{"formula": "InAlF6", "sg": "Fm-3m", "xc": "r2SCAN meta-GGA", "volume [Å³/atom]": 14}
{"formula": "NaNiAsO4", "sg": "R-3", "xc": "r²SCAN+U+rVV10", "volume [Å³/atom]": 13}
{"formula": "ThZnAsN", "sg": "P4/nmm", "xc": "r²SCAN+rVV10", "volume [Å³/atom]": 19}
{"formula": "CsGe", "sg": "P-43n", "xc": "r2SCAN meta-GGA", "volume [Å³/atom]": 41, "measured": "volume 39.77 Å³/atom (296 K, diffraction)"}
{"formula": "SrCaCu4", "sg": "Imm2", "xc": "GGA-PBEsol", "volume [Å³/atom]": 19}
{"formula": "Sc7O3N4", "sg": "R-3m", "xc": "r2SCAN meta-GGA", "volume [Å³/atom]": 11}
{"formula": "Cs2InGaF6", "sg": "Fm-3m", "xc": "r2SCAN meta-GGA", "volume [Å³/atom]": 19}
{"formula": "Ru4ZnGa2Sn", "sg": "P4/mmm", "xc": "r²SCAN+rVV10", "volume [Å³/atom]": 14}
{"formula": "Zr36BeAl17C18", "sg": "P-6m2", "xc": "r2SCAN meta-GGA", "volume [Å³/atom]": 17}
{"formula": "CuHgSiPS2", "sg": "P2_1", "xc": "HSE06 hybrid DFT", "volume [Å³/atom]": 20}
{"formula": "AlMo(PO4)3", "sg": "R-3", "xc": "r2SCAN meta-GGA", "volume [Å³/atom]": 13}
{"formula": "LaPdAsO", "sg": "P4/nmm", "xc": "r2SCAN meta-GGA", "volume [Å³/atom]": 19}
{"formula": "VWCoNiB2", "sg": "Pmn2_1", "xc": "r2SCAN meta-GGA", "volume [Å³/atom]": 10}
{"formula": "InSn2S4", "sg": "Cmmm", "xc": "r2SCAN meta-GGA", "volume [Å³/atom]": 24}
{"formula": "chalcopyrite zinc tin diphosphide", "xc": "r²SCAN+rVV10", "volume [Å³/atom]": 22}
{"formula": "CoRhGa2", "sg": "Fm-3m", "case": "spin-unpolarized", "xc": "r2SCAN meta-GGA", "volume [Å³/atom]": 13}